Calculated properties

compound & symmetry & case & theory & remark & result & measured \\
\hline
WB4 (tungsten tetraboride) & P6_3/mmc & - & HSE06+D3 & - & volume 8.0 Å^3/atom & - \\
Cs3As (cesium arsenide) & P6_3cm & - & r2SCAN-L & - & calculated band-gap energy 0.17 eV & - \\
skutterudite rhodium triantimonide & - & - & PBEsol, at 300 K with vibrations, on the crystal relaxed again in that & - & volume 24.9 Å^3/atom & volume 24.59 Å³/atom (diffraction) \\
CeVO4 & I41/amd & - & HSE06 & - & modulus of elasticity in shear (isotropic) 39.9 GPa; isotropic Young's modulus 107 GPa; effective isotropic Poisson ratio 0.347; elastic tensor component C11 200 GPa; elastic tensor component C12 36.8 GPa; elastic tensor component C13 78.6 GPa & - \\
NaAsS2 & P2_1/c & structure from r2SCAN relaxation & QSGW & - & calculated smallest valence-to-conduction band separation at the same k-point 3.03 eV & band gap 2.23 eV \\
demicheleite-(Cl) (bismuth sulfochloride) & - & - & BEEF-vdW & - & a-axis lattice constant 7.656 Å; b 4.030 Å; c 11.519 Å & a = 7.7, b = 4, c = 9.87 Å (diffraction, on the paper's own axes) \\
pyrite-type nickel diselenide & - & - & AM05 & - & heat of formation -0.28 eV per atom & formation enthalpy -115.5 kJ/mol (298.15 K, direct reaction calorimetry) \\
NaH (sodium hydride) & Fm-3m & - & revPBE+D3 & - & volume 12.9 Å^3/atom & volume 14.53 Å³/atom (diffraction) \\
SrB6 (strontium hexaboride) & Pm-3m & - & BEEF-vdW & - & heat of formation -0.47 eV per atom & formation enthalpy -50.4 kcal/mol (298 K) \\
C14 zirconium dialuminide & - & - & vdW-DF-cx & - & a-axis lattice constant 5.268 Å; c 8.718 Å & a = 5.271, c = 8.758 Å (C14) \\
delta-yttrium sulfide & - & - & PBEsol & - & volume 23.0 Å^3/atom & volume 23.57 Å³/atom (293 K, diffraction) \\
γ-copper(I) bromide & - & - & HSE06 & - & volume 23.5 Å^3/atom & volume 23.03 Å³/atom (diffraction) \\
Be2C (beryllium carbide) & Fm-3m & - & r2SCAN & - & calculated band-gap energy 1.53 eV & - \\
C14 Laves phase TiCr2 & - & - & optB86b-vdW & - & a-axis lattice constant 4.845 Å; c 7.770 Å & a = 4.932, c = 7.961 Å (MgZn2 type (C14), high-temperature form) \\
smithsonite (zinc carbonate) & - & - & PBE+D3 & - & volume 9.6 Å^3/atom & volume 9.39 Å³/atom (diffraction) \\
Sr2CuO2Cl2 (strontium copper oxychloride) & I4/mmm & - & PBEsol & - & volume 17.1 Å^3/atom & volume 17.63 Å³/atom (diffraction) \\
CaPtO3 & Cmcm & - & revPBE & - & a-axis lattice constant 3.201 Å; b 10.082 Å; c 7.472 Å & a = 3.126, b = 9.92, c = 7.351 Å (on the paper's own axes) \\
chalcopyrite zinc germanium phosphide & I-42d & - & rVV10 & - & volume 20.8 Å^3/atom & volume 20.05 Å³/atom (diffraction) \\
sulvanite Cu3VS4 & P-43m & - & r2SCAN+D3 & - & heat of formation -0.68 eV per atom & - \\
Cu3SbSe4 & I-42m & - & OFR2 & - & bulk modulus B0 68 GPa & - \\
BaNiF4 (barium nickel fluoride) & Cmc2_1 & - & r2SCAN+rVV10 & - & a-axis lattice constant 4.155 Å; b 14.219 Å; c 5.739 Å & a = 4.14 Å (on the paper's own axes) \\
L21 Pd2MnSn & - & - & HSE06 & - & total magnetic moment per atom 1.15 μB/atom & saturation moment per atom 1.05 μB \\
wurtz-kesterite Li2ZnSnSe4 & - & - & vdW-DF3-opt2 & - & a-axis lattice constant 6.735 Å; b 7.061 Å; c 10.695 Å; lattice angle β 128.98 ° & a = 6.685, b = 7.03 Å (single crystal, 296 K, single-crystal X-ray diffraction, on the paper's own axes) \\
LaAuSb2 & P4/nmm & - & rVV10 & - & volume 27.4 Å^3/atom & volume 25.66 Å³/atom (diffraction) \\
L10 NbIr & - & - & RPBE & - & elastic tensor component C33 423 GPa; elastic tensor component C44 127 GPa; elastic tensor component C66 47.5 GPa & - \\
Sr5Nb4O15 & P-3c1 & - & HSEsol & - & a-axis lattice constant 5.610 Å; c 22.732 Å & a = 5.655 Å (powder X-ray diffraction) \\
K2SiO3 (potassium metasilicate) & P2_1/c & - & vdW-DF3-opt2 & - & heat of formation -2.48 eV per atom & K2SiO3 (phase not stated): formation enthalpy -372.5 kcal/mol (298 K) \\
ZrB12 & Fm-3m & - & SCAN & - & elastic tensor component C33 466 GPa; elastic tensor component C44 269 GPa; elastic tensor component C66 269 GPa & C44 265 GPa (low-temperature measurement) \\
wurtzite beryllium oxide & - & - & r2SCAN & - & heat of formation -2.97 eV per atom & formation enthalpy -609.6 kJ/mol (wurtzite, 298 K) \\
CdCl2-type nickel iodide & - & - & optB86b-vdW & in its own antiferromagnetic order & total magnetic moment per atom 0.00 μB/atom & - \\
YTe3 (yttrium tritelluride) & Cmcm & - & MS2 & - & a-axis lattice constant 4.291 Å; b 25.912 Å; c 4.294 Å & - \\
Pd2Al & Pnma & - & B3LYP & - & volume 15.1 Å^3/atom & - \\